Simulation summary

LiHf2N3 in #12 by HSE06 => calculated E_gap 1.53 eV
Cs3Sc8Zr3Se16 in #160 by PBEsol => calculated E_gap 0.00 eV
NiSc5Nb6O24 in #13 by HSE06 => calculated E_gap 1.92 eV
BaFeN2 in #64 by r2SCAN => calculated E_gap 0.49 eV
Cu2RhGeSe4 in I-42m by HSE06 => calculated E_gap 0.74 eV
Bi2Ti5Sn17O48 in #1 by r²SCANh => calculated E_gap 2.07 eV
Ba3Zr2S7 in #11 by r²SCAN+rVV10 => calculated E_gap 1.00 eV; vs observed: Ba3Zr2S7 (P42/mnm): band gap 1.28 eV (single crystal, 295 K, photoluminescence peak)
MgZnS2 in #33 by an optimally tuned hybrid with spin-orbit coupling => calculated E_gap 4.97 eV